Within r2SCAN0, LaNi [Cmcm] is found to have a lattice constant a of 3.763 Å, a lattice constant b of 11.124 Å and a lattice constant c of 4.363 Å. Experimentally, it has a = 3.907, b = 10.81, c = 4.396 Å (on the paper's own axes).

Within r²SCAN, tetragonal scheelite bismuth vanadium tetraoxide is found to have a lattice constant a of 5.129 Å and a lattice constant c of 11.621 Å. Experimentally, it has a = 5.147, c = 11.722 Å (tetragonal scheelite type).

monoclinic digallium trisulfide was studied in B3LYP, where its lattice constant a equals 11.586 Å, its lattice constant b equals 6.623 Å, its lattice constant c equals 7.197 Å and its cell angle β equals 121.26 degrees. When Ga2S3 (Cc) is measured, a = 11.117, b = 6.404, c = 7.03 Å (powder, X-ray diffraction, on the paper's own axes).

V6O13 (hexavanadium tridecaoxide) [C2/m] was studied in r2SCAN+D3, where its lattice constant a equals 11.840 Å, its lattice constant b equals 3.649 Å, its lattice constant c equals 10.098 Å and its cell angle β equals 100.75 degrees. As measured, it has a = 11.922, b = 3.68, c = 10.138 Å (on the paper's own axes).

chalcopyrite zinc silicon diphosphide [I-42d] was studied in OFR2, where its lattice constant a equals 5.357 Å and its lattice constant c equals 10.446 Å. Experimentally, it has a = 5.4, c = 10.44 Å.

Th3P4-type trihafnium tetranitride was studied in optB88-vdW, where its lattice constant a equals 6.718 Å. Experimentally, Hf3N4 (I-43d) has a = 6.701 Å (Th3P4 type).

type-IX clathrate Ba6Ge25 was studied in RPBE, where its lattice constant a equals 14.990 Å. In experiments on it, a = 14.563 Å (298 K, XRD).

Within r2SCANh, niobium tin carbide MAX phase is found to have a lattice constant a of 3.257 Å and a lattice constant c of 13.719 Å. Experimentally, it has a = 3.227, c = 13.874 Å (synchrotron powder X-ray diffraction).

PdIn [Pm-3m] was studied in revPBE, where its lattice constant a equals 3.330 Å. In the lab, it shows a = 3.249 Å (B2).

Within r2SCANh, GdIn3 [Pm-3m] is found to have a lattice constant a of 4.632 Å. When it is measured, a = 4.607 Å (single crystal, 295 K, X-ray diffraction).

Co2SiO4 (dicobalt silicate) [Pnma] was studied in r²SCAN, where its lattice constant a equals 10.230 Å, its lattice constant b equals 5.980 Å and its lattice constant c equals 4.782 Å. Experiment gives it a = 10.3, b = 6.003, c = 4.782 Å (300 K, diffraction, on the paper's own axes).

Within revPBE, penroseite (nickel diselenide) is found to have a lattice constant a of 5.994 Å. Experimentally, it has a = 5.96 Å (pyrite).